Calculated properties

cubic Pb2ScNbO6 by HSE06 -> calculated smallest direct gap 3.666 eV; vs measured: Pb2ScNbO6 (alloy, Pm-3m): band gap = 3.2 eV (optical absorption edge)
Ga1 P1 Sc2 [Cmcm, no. 63], +1% biaxial strain in the (001) plane by r2SCAN+D3(BJ) -> density of states within about 0.2 eV of the Fermi level 0.479 states/eV per atom